1. CuGaSeTe [Cc, no. 9]: PBE average volume per atom 25 Å3/atom
2. Cd₃HgTe₄ [P4̄3m, no. 215]: LDA average volume per atom 33 Å3/atom
3. brookite TiO₂: Buckingham (force field) average volume per atom 11 Å3/atom; vs experiment: volume 10.72 Å³/atom (diffraction)
4. NbTaTi₂O₈ [C2/m, no. 12]: MACE-MPA-0 (machine-learned potential) average volume per atom 11 Å3/atom
5. Te₅Se [C2, no. 5]: PBE+D3(BJ) average volume per atom 31 Å3/atom
6. rock-salt SrTe: WC average volume per atom 36 Å3/atom
7. BaIn₂Al₂ [Imm2, no. 44]: PBEsol average volume per atom 26 Å3/atom
8. As₂Sb₂S₃Te₃ [C2/m, no. 12]: MACE-MPA-0 (machine-learned potential) average volume per atom 30 Å3/atom
9. Sb₂Te₃ [Pnma, no. 62]: PET-OMAD-S+D3(BJ) (machine-learned potential) average volume per atom 29 Å3/atom; vs experiment: Sb2Te3 (R-3m): volume 31.24 Å³/atom (diffraction)
10. RhO2 [P42/mnm]: PBE average volume per atom 11 Å3/atom
11. La₂CrO₆ [I4̄2m, no. 121]: PBEsol average volume per atom 15 Å3/atom; vs experiment: La2CrO6 (C2/c): volume 14.26 Å³/atom (diffraction)
12. K₂Y₂S₃O [Pm, no. 6]: PBEsol average volume per atom 23 Å3/atom